We ran PBEsol on CuTi4P3 (space group P-31m) and found that its volume is 14 Å³/atom.
When Fe3Br5F2 (space group C2/m) is calculated with r2SCAN+U+rVV10, the volume is 24 Å³/atom.
When sodium monosilicide (space group P-43n) is calculated with r2SCAN, the volume is 24 Å³/atom. Experiment gives NaSi (C2/c) a volume of 24.23 Å³/atom (293 K, diffraction).
We ran r2SCAN+rVV10 on Pb3SrS4 (space group Pm-3m) and found that its volume is 26 Å³/atom.
When Be2Cu7Y4Si7 (space group Pmm2) is calculated with PBE, the volume is 15 Å³/atom.
When IrRuSc2 (space group Fm-3m) is calculated with r2SCAN, the volume is 16 Å³/atom.
We ran r2SCAN on Sc3Rb2Cs2F13 (space group P4/mmm) and found that its volume is 19 Å³/atom.
When Ta3Ni2Si (space group Fd-3m) is calculated with r2SCAN+rVV10, the volume is 14 Å³/atom.
When Be4MoTi (space group F-43m) is calculated with r2SCAN, the volume is 11 Å³/atom.
We ran r2SCAN on MgI2O7 (space group C2) and found that its volume is 14 Å³/atom.
We ran r2SCAN on Al2Gd (space group P63/mmc) and found that its volume is 21 Å³/atom.
When CsYMnSe3 (space group Cmcm) is calculated with r2SCAN, the volume is 31 Å³/atom.
We ran r2SCAN on Tl3Hg3Ca2 (space group Im-3m) and found that its volume is 26 Å³/atom.
When Ta2Hf3Fe2O13 (space group C2/m) is calculated with PBE, the volume is 13 Å³/atom.
We ran HSE06 on LuCoTeO6 (space group P312) and found that its volume is 11 Å³/atom.
We ran r2SCAN+rVV10 on SnLi2N2 (space group P-3m1) and found that its volume is 10 Å³/atom.
When SnMnNaO4 (space group Pnma) is calculated with r2SCAN+U+rVV10, the volume is 11 Å³/atom.
When InPt2Na2 (space group P-3m1) is calculated with r2SCAN, the volume is 22 Å³/atom.
We ran PBE on lead bromoiodide (space group Pnma) and found that its volume is 46 Å³/atom.
We ran r2SCAN+U on calcium metavanadate (space group C2/m) and found that its volume is 14 Å³/atom.
We ran r2SCAN on divanadium pentoxide (space group I213) and found that its volume is 29 Å³/atom. When V2O5 (Pmmn) is measured, the volume is 12.65 Å³/atom (diffraction).
When LiHoC2N4 (space group C2/m) is calculated with r2SCAN+rVV10, the volume is 12 Å³/atom.
We ran PBE on AlSc3 (space group P63/mmc) and found that its volume is 22 Å³/atom.
When CeMg6Zn3 (space group P6/mmm) is calculated with r2SCAN, the volume is 21 Å³/atom.
We ran r2SCAN on Co7FeMn4Si4 (space group P-43m) and found that its volume is 11 Å³/atom.
We ran r2SCAN on Ti2AgS4 (space group Fd-3m) and found that its volume is 20 Å³/atom.
When TaUTe8 (space group P4/mcc) is calculated with r2SCAN, the volume is 32 Å³/atom.
We ran HSE06 on HgTlF3 (space group R3c) and found that its volume is 19 Å³/atom.
When CoK3O4 (space group Pnma) is calculated with r2SCAN+U, the volume is 17 Å³/atom.
We ran r2SCAN on Cu3LiSiS4 (space group P-43m) and found that its volume is 16 Å³/atom.
We ran r2SCAN+rVV10 on Cr2Ni3S6 (space group R-3) and found that its volume is 15 Å³/atom.
When quartz-type BAsO4 (space group P3121) is calculated with r2SCAN, the volume is 10 Å³/atom. Measurements on it find a volume of 10.25 Å³/atom (diffraction).